First-principles data

When Sn2Cd2AsP2Sb (space group C2, no. 5) is calculated with r2SCAN meta-GGA, the theoretical band-gap energy is 0.25 eV. We ran HSE06 hybrid DFT on B7N4As3 (space group I-4m2, no. 119) (at the lattice parameters of B7N4P3) and found that its theoretical band-gap energy is 0.51 eV. When AuCuAl2O4 (space group P-6m2) (at 4 GPa) is calculated with HSE06 hybrid DFT, the theoretical band-gap energy is 2.28 eV. We ran HISS on AlZnCu6 (space group P-6m2, no. 187) and found that its theoretical band-gap energy is 0.00 eV. We ran HSE06 hybrid DFT on Ga2Mg2PN (space group Imma, no. 74) and found that its theoretical band-gap energy is 0.00 eV. We ran evGW@r2SCAN on ZnMg3O4 (space group Cmmm, no. 65) ((001) plane strained biaxially by -2%) and found that its theoretical band-gap energy is 7.22 eV. When Al4InP4Sb (space group R3m, no. 160) (uniaxial strain ε = -3% along [11-20]) is calculated with HSE06 hybrid DFT, the theoretical band-gap energy is 0.51 eV. We ran DD-r2SCANH on Zn2Cd3S3Se2 (space group R3m, no. 160) and found that its theoretical band-gap energy is 2.61 eV. When Ti4GaN2S (space group P-6m2) (on the lattice of Ti4GaC2S) is calculated with r2SCAN+rVV10, the theoretical band-gap energy is 0.00 eV. When wurtzite zinc oxide (sheared by +2.25% between the [0001] and [1-100] axes) is calculated with HSE06 hybrid DFT, the theoretical band-gap energy is 2.48 eV. In the lab, unstrained ZnO (P63mc) shows a band gap of 3.2 eV (bulk). We ran HSEsol on 27R-silicon carbide ((0001) plane strained biaxially by -0.8%) and found that its theoretical band-gap energy is 2.84 eV. Experimentally, unstrained SiC (phase not stated) has a band gap of 3.26 eV. When InP (space group Cmc21) is calculated with B3LYP, the theoretical band-gap energy is 1.59 eV. Experiment gives InP (F-43m) a band gap of 1.3 eV (300 K). When K4SiGeAs4 (space group I222, no. 23) is calculated with HLE17, the theoretical band-gap energy is 1.34 eV. We ran HSE06 hybrid DFT on ZnHg2Cd2Te5 (space group Cm, no. 8) and found that its theoretical band-gap energy is 0.89 eV. We ran rVV10 on SiBr3 (space group R-3) (at 2 GPa) and found that its theoretical band-gap energy is 3.50 eV. When Pd4Ta (space group I4/m, no. 87) is calculated with r2SCAN meta-GGA, the theoretical band-gap energy is 0.00 eV. We ran DFT (PBEsol) on Al3Gd2LaTe6 (space group P1, no. 1) and found that its theoretical band-gap energy is 0.00 eV. When calcium scandate (space group Fd-3m, no. 227) is calculated with BLYP, the theoretical band-gap energy is 3.71 eV. When AlSiP (space group Cm) is calculated with HSE06 hybrid DFT, the theoretical band-gap energy is 1.66 eV. We ran HISS on Cd5SeTe4 (space group I-4m2, no. 119) and found that its theoretical band-gap energy is 1.75 eV. As measured, Cd5SeTe4 (alloy, F-43m) has a band gap of 1.43 eV (photoluminescence). We ran DSH on Bi3S3O2 (space group I4/mmm, no. 139) ((001) plane strained biaxially by +2.4%, remaining dimensions unchanged) and found that its theoretical band-gap energy is 0.90 eV. When PbSrCl4 (space group P4/mmm, no. 123) is calculated with HSE06 hybrid DFT, the theoretical band-gap energy is 4.31 eV. When Rb2AuF5 (space group P4/mmm) (on the lattice of Rb2CuF5) is calculated with HSE06 hybrid DFT, the theoretical band-gap energy is 0.00 eV. We ran r2SCAN+SOC on Cu4PtNb (space group F-43m, no. 216) and found that its theoretical band-gap energy is 0.00 eV.